Calculated properties

compound	space group	theory	volume [Å³/atom]	lab value
lithium silver tantalum sulfide LiAg₂TaS₄	I4̄2m	r²SCAN+rVV10	21.4	-
BaAl₂ intermetallic	Imma	r²SCAN	27.2	-
half-Heusler LiMgP	-	r²SCAN+rVV10	17.8	-
lithium hexafluorogermanate	P3̄1m	r²SCAN+rVV10	9.5	Li2GeF6 (P321): volume 10.48 Å³/atom (diffraction)
chalcopyrite copper indium diselenide	-	r²SCAN+rVV10	24.2	volume 24.24 Å³/atom (diffraction)
Ca2Ge	Pnma	r²SCAN	27.8	Ca2Ge (P63mc): volume 31.39 Å³/atom (diffraction)
K1 Se4 Si1 Y1	P2₁	r²SCAN+rVV10	27.4	-
CsNa intermetallic	Fd3̄m	r²SCAN+rVV10	64.4	-